Computed values

compound, space group, system, experiment, method, remark, result
ordered InGa0.5Al0.5O3, R3, -, -, MACE-MPA-0 (machine-learned potential), without LO-TO splitting, ω_max(Γ) 629 1/cm
InGaO3, Cm, +0.75% shear strain between [010] and [100], -, SevenNet-l3i5+D3(BJ) (machine-learned potential), -, strain energy per atom 0.067 meV/atom; σ_shear 0.240 GPa
GeSi3C4, Pmm2, -, -, PBEsol, -, "density 3.941 g/cc; average nearest-neighbor distance 1.898 angstrom; lattice parameter along the a axis 3.126 angstrom; b-axis lattice constant 6.253 angstrom; unit cell dimension c 4.417 angstrom; ⟨dNN⟩ (Ge site, 4-fold coordination) 1.971 angstrom"
CoPd2Ni, Cmmm, -, -, PET-OMat-S (machine-learned potential), -, GH 75.27 GPa; polycrystalline Young's modulus (Hill) 193.7 GPa; Poisson's ratio (Hill) 0.286; vL (polycrystal) 4.921 km/s; S-wave velocity of the polycrystalline material 2.693 km/s; Debye temperature from elastic wave velocities 378.1 K
Rb2ScAgBr6, Fm-3m, (111)-plane biaxial strain: +1.5%, -, PET-OMat-S (machine-learned potential), -, average volume per atom 34.3 Å3/atom
FeAlO3, R32, 6 GPa, -, HSE03, -, theoretical bandgap energy 3.63 eV
ordered W0.75Mo0.25Se2, P-6m2, uniaxial strain ε = +3% along [11-20], -, rev-vdW-DF2, -, unit cell dimension c 26.01 angstrom; density 8.450 g/cc; average nearest-neighbor distance 2.537 angstrom; shortest center-to-vertex distance in the W coordination polyhedron 2.538 angstrom; maximum first-shell bond length around tungsten 2.561 angstrom; mean transverse normal strain -0.594 %
Mo3ReS8, P-6m2, uniaxial strain ε = -4.5% along [1-100], -, PBE+D3(BJ), -, mean transverse normal strain 0.932 %
InGa2N2As, Imm2, -, -, PBEsol, -, "density 6.206 g/cc; average nearest-neighbor distance 2.094 angstrom; lattice parameter along the a axis 3.435 angstrom; b-axis lattice constant 3.630 angstrom; unit cell dimension c 15.33 angstrom; ⟨dNN⟩ (N site, 4-fold coordination) 2.058 angstrom"
ordered Hf1.5Zr1.5N2O3, Cm, -, -, r²SCAN, -, theoretical Eg^dir 3.396 eV
Ga4Al3Sb3As4, R3m, -, -, PET-MAD-S 1.6 (machine-learned potential), without LO-TO splitting, ω_max(Γ) 366 1/cm
ordered Sn0.5Si0.5Se2, Fmm2, -, -, MACE-MPA-0 (machine-learned potential), without LO-TO splitting, ω_max(Γ) 382 1/cm
ordered PbS0.5Se0.5, R-3m, (0001)-plane biaxial strain: +0.5%, "unstrained PbS0.5Se0.5 (alloy, Fm-3m): band gap = 0.33 eV (300 K)", PBEsol, doubtful: the gap is so narrow that the bands may be crossed or inverted, theoretical Eg^dir 0.194 eV
VNiCu, Imm2, uniaxial strain ε = -1.5% along [001], -, LDA, -, avg. Fermi velocity vF 3.737 10⁵ m/s; strain energy per atom 2.353 meV/atom; uniaxial stress (tension positive) -4.757 GPa
ordered Mn2In0.5Al0.5C, P-6m2, -, -, PBE, -, density of states within about 0.2 eV of the Fermi energy 0.660 states/eV per atom; spin polarisation near the Fermi level -19.78 %; maximum atom-resolved spin moment 2.140 μB
TaNbCN, Pmm2, -, -, r²SCAN, without LO-TO splitting, ω_max(Γ) 630 1/cm
LaAl4, I4/mmm, -, -, PET-OMat-S (machine-learned potential), -, average volume per atom 21.3 Å3/atom
LiZrPt2, Fm-3m, 2 GPa, -, PBE, -, average volume per atom 16.4 Å3/atom
SbO2F, P42/mmc, -, -, SevenNet-0 (machine-learned potential), -, ΔHf -1.41 eV atom⁻¹
In2BSb3, Imm2, -, -, PET-OMat-S (machine-learned potential), -, Debye temperature from elastic wave velocities 229.9 K
BiScS3, -, two-dimensional structure, -, PBE+D3(BJ), -, ionization potential 6.51 eV
GeSi2O6, C222, on the lattice of SnSi2O6, -, PBE, doubtful, directionally averaged hole effective mass (harmonic mean) 3.112 m₀
ZrWNi, Imma, spins alternating (010) planes, -, PBE, -, density of states within about 0.4 eV of the Fermi energy 1.229 states/eV per atom; maximum atom-resolved spin moment 0.000 μB; energy with respect to the ferromagnetically initialized state 0.85 meV per Ni atom
InGaAlP3, P3m1, -1% biaxial strain in the (0001) plane, -, PET-OMAD-S+D3(BJ) (machine-learned potential), -, average volume per atom 21.0 Å3/atom
rubidium dihydrogen phosphate (RbH2PO4), I-42d, -, -, HSE06@PBE, -, theoretical bandgap energy 7.08 eV
h-boron nitride, P63/mmc, uniaxial strain ε = +1.6% along [11-20], "unstrained BN (hexagonal, AA' stacking, P63/mmc): highest zone-centre phonon = 1367 cm⁻¹ (infrared spectroscopy)", LDA, without LO-TO splitting, ω_max(Γ) 1400 1/cm
ordered HfS0.5SeTe0.5, P3m1, 1.5 GPa, -, PBE+D3(BJ), -, theoretical bandgap energy 0.00 eV
RuCuBC, Amm2, -, -, PBEsol, -, average volume per atom 9.0 Å3/atom
ordered SrZr0.5Hf0.5O3, I4/m, -, -, PBEsol, -, total-energy difference E − E_Amm2 -37.21 meV/atom
ordered In0.5Al0.5N, P3m1, "+1.5% [0001] uniaxial strain, lateral dimensions fixed", "In0.5Al0.5N (alloy, wurtzite, P63mc): optical gap = 2.56 eV (film, sputtered on sapphire, degenerate n-type 10^20-10^21 cm-3, Burstein-Moss shifted)", HSE06@PBE, -, theoretical bandgap energy 1.94 eV
SnMoS4, P-6m2, +4.5% uniaxial strain along [0001], -, r2SCAN+rVV10, -, lowest zone-centre optic mode frequency (negative when imaginary) -43.49 1/cm
RbMgBO3, P63/mmc, -, -, r2SCAN+rVV10, without LO-TO splitting, ω_max(Γ) 1133 1/cm